Simulation summary

- tetragonal Pt₂LaGeSi (P4/nmm, no. 129), (100)-oriented surface, 6.5 Å thin film: PBE surface energy γ 1.2 J m⁻²
- Zr3C2 (R-3c), (0001) surface, 8.0 Å film: vdW-DF-C09 DOS within ~0.4 eV of EF 0.892 states/eV per atom
- orthorhombic GeS (Pnma): HSE06@PBE theoretical minimum direct energy gap 1.773 eV [expt.: smallest direct gap = 1.59 eV (single crystal, 295 K, photoreflectance)]
- rhombohedral AlInCaO₄ (R3m, no. 160): PBEsol (remark: doubtful) hole eff. mass (directional harmonic avg.) 8.820 mₑ